When ZrTi3Fe2Al6 in R3m is calculated with PET-OMat-S (machine-learned potential), the formation energy from the elements is -0.4 eV/atom.

When Ba₂Sr₂Ca₄Si₃Ge in I4mm is calculated with r2SCAN meta-GGA, the formation energy from the elements is -0.6 eV/atom.

When Ti6CN5 in R32 is calculated with r2SCAN meta-GGA, the formation energy from the elements is -1.4 eV/atom.

We ran r2SCAN+D3(BJ)+SOC on SrAg₅ in F-43m (at 1 GPa) and found that its atomic volume is 20 Å3/atom. In experiments on SrAg5 (P6/mmm) at ambient pressure, the volume is 21.29 Å³/atom (diffraction).

When zirconium ditelluride in R-3m (-1% biaxial strain in the (0001) plane) is calculated with r2SCAN+D3(BJ), the lowest zone-centre optic mode frequency (negative when imaginary) is 101.7 1/cm.

We ran DFT (PBEsol) on ZnSc4As4S in R3m and found that its atomic volume is 26 Å3/atom.

When SnSiSSe3 in P3m1 is calculated with SCAN, the me* is 0.37 m_0.

When Mg₂ZnO₃ in P-6m2 (-1% biaxial strain in the (0001) plane) is calculated with GW (G0W0@r2SCAN), the calculated energy gap is 4.2 eV.